Calculated properties

Within DFT (r2SCAN), Ca₆V₃FeO₁₂ in R32, rhombohedral is found to have a net magnetization of 0.41 μB/atom. ordered Sn₀.₇₅Ge₀.₂₅O₂ in C2/m, monoclinic ((001) biaxial strain, ε = +2%) was studied in HSE06@PBE, where its theoretical minimum direct energy gap equals 2.429 eV. Within DFT-PBEsol, a sheet of Hf₂ZrTaSe₈ is found to have a density of states within about 0.2 eV of the Fermi energy of 0.310 states/eV per atom. 2H-SnS2 in P-3m1 was studied in rVV10, where its crystal density equals 4.291 g/cm^3, its average nearest-neighbor distance equals 2.624 Å, its length of lattice vector a equals 3.742 Å, its unit-cell parameter c equals 5.835 Å and its average nearest-neighbor distance at the 6-coordinate Sn site equals 2.624 Å. Experimentally, it has a density of 4.5 g/cm³ (288 to 298 K) and a = 3.649, c = 5.902 Å (single crystal, grown by chlorine vapor transport, 730-680 C, X-ray diffraction). NiCu₂Al in P2/m, monoclinic ((010) biaxial strain, ε = +3.6%) was studied in DFT-PBEsol, where its mean atomic volume equals 12.2 Å³ per atom. Within HSE06@PBE, ordered Sn₀.₀₆₂₅Ge₀.₁₈₇₅Si₀.₇₅ in Cm, monoclinic ((100) biaxial strain, ε = +2.4%) (remark: doubtful: the step to a band edge, which was taken from another method's bands, may not hold here) is found to have a theoretical minimum direct energy gap of 0.964 eV. lithium zinc antimonide (LiZnSb) in P6₃mc, hexagonal (uniaxial strain ∥ [010]: +2.4%) was studied in DFT (LDA), where its mean atomic volume equals 19.1 Å³ per atom. Within DFT (r2SCAN), ordered Ba₁.₅Sr₀.₅ZrO₄ in Amm2, orthorhombic (remark: doubtful) is found to have a hole eff. mass (directional harmonic avg.) of 1.979 mₑ. Within vdW-DF-cx, GeSi6C7 in R3m (at 1.5 GPa) is found to have a density of states within about 0.4 eV of the Fermi energy of 0.203 states/eV per atom. Within HSE06@PBE, a sheet of PtPdSe2S2 (+1% uniaxial strain along a shortest lattice vector) is found to have a theoretical minimum direct energy gap of 2.326 eV. Within DFT-PBEsol, GaI₃O₉ in P6₃, hexagonal (at the lattice parameters of AlI₃O₉) is found to have a theoretical minimum direct energy gap of 3.103 eV. In experiments on unstrained GaI3O9 (P63), the band gap is 3.94 eV (powder, optical measurement). Within DFT (LDA), ScInYN₃ in C2/m, monoclinic is found to have an average nearest-neighbor distance at the 6-coordinate Y site of 2.336 Å. Within DFT (r2SCAN), wurtzite GaAs in P63mc is found to have a theoretical band gap of 0.96 eV. In experiments on GaAs (phase not stated), the band gap is 1.42 eV (298 K, direct, high purity). Within AM05, Hf₂Zr₂N₃ in R3m, rhombohedral ((10-10) biaxial strain, ε = -2.25%) is found to have a density of states within about 0.2 eV of the Fermi energy of 0.501 states/eV per atom. Within PET-OMAD-S (machine-learned potential), Ga₅P₂Bi₃ in Imm2, orthorhombic ((100) biaxial strain, ε = -1.5%) is found to have a mean atomic volume of 25.8 Å³ per atom. GeSi₂O₆ in C222, orthorhombic was studied in DFT (r2SCAN) (remark: doubtful: it includes the strain energy of another functional's geometry), where its formation energy per atom equals -2.58 eV per atom. Within DFT-PBEsol, Nb₂Si in P-3m1, trigonal is found to have a density of states within about 0.2 eV of the Fermi energy of 0.523 states/eV per atom, a mean magnitude of the group velocity on the Fermi surface of 5.727 10⁵ m/s, an orientationally averaged unscreened plasma frequency of 5.489 eV, an intraband plasma energy for polarisation parallel to the basal plane of 5.757 eV, a Drude plasma frequency for light polarized along c of 4.910 eV and an orientation-averaged ρλ product of 11.03 10⁻¹⁶ Ω m². ThCr2Si2-type LaCo₂Si₂ was studied in revPBE, where its mean atomic volume equals 16.5 Å³ per atom. Measurements on LaCo2Si2 (I4/mmm) find a volume of 16.27 Å³/atom (diffraction). YZr₂Ni₃Al₃ in Ima2, orthorhombic was studied in DFT-PBE, where its formation energy per atom equals -0.65 eV per atom. Within DFT-PBEsol, ZrSi₃O₈ in C2, monoclinic is found to have a crystal density of 2.358 g/cm^3, an average nearest-neighbor distance of 1.657 Å, a b-axis length of 7.651 Å, a unit-cell parameter c of 7.515 Å, a conventional unit cell angle β of 90.12 deg and an average nearest-neighbor distance at the 4-coordinate Zr site of 1.940 Å. Within DFT (r2SCAN), indium antimonide-I (remark: doubtful: the gap is so narrow that the bands may be crossed or inverted) is found to have a theoretical minimum direct energy gap of 0.089 eV. In experiments on it, the band gap is 0.18 eV (zincblende, 298 K). LaAgO₂ in R-3m, rhombohedral (uniaxial strain ∥ [0001]: -1%) was studied in HSE06@PBE, where its theoretical band gap equals 4.23 eV. ScBa₂NbO₆ in P4/mmm, tetragonal (ε_biax = +4.5% in the (001) plane, all other strains zero) was studied in DFT-PBE, where its theoretical minimum direct energy gap equals 0.852 eV. SnGe3 in P63mc (+1% biaxial strain in the (0001) plane, other dimensions held) was studied in DFT (r2SCAN), where its E_strain equals 2.257 meV atom⁻¹ and its avg. in-plane stress (+ = tension) equals 1.376 GPa. Within MACE-MPA-0 (machine-learned potential), SnSiSe4 in Cmmm (remark: without LO-TO splitting) is found to have a highest Γ-point phonon frequency of 250 1/cm. Within DFT-PBE, MoFeAl in I4mm is found to have a density of states within about 0.2 eV of the Fermi energy of 0.727 states/eV per atom and a mean magnitude of the group velocity on the Fermi surface of 2.951 10⁵ m/s. ordered SnS₁.₂₅Se₀.₇₅ in Cm, monoclinic ((100) biaxial strain, ε = -1.5%) was studied in PET-OMAD-S (machine-learned potential), where its mean atomic volume equals 23.6 Å³ per atom. Within HSEsol, delafossite CuInO2 in R-3m (+1.5% biaxial strain in the (11-20) plane) is found to have a theoretical minimum direct energy gap of 2.402 eV. Within optB88-vdW, ordered Si₀.₅Ge₀.₅ in P3m1, trigonal is found to have a formation energy per atom of 0.04 eV per atom. HfPtSi in F-43m, cubic was studied in DFT-PBEsol, where its bulk modulus K equals 176 GPa. Within DFT (r2SCAN), vacancy-ordered double perovskite rubidium hexabromostannate ((001) biaxial strain, ε = -2.25%) is found to have a theoretical minimum direct energy gap of 1.510 eV. Within PET-OMat-S (machine-learned potential), MgMn₂Se₃ in Cmcm, orthorhombic is found to have a mean atomic volume of 20.5 Å³ per atom.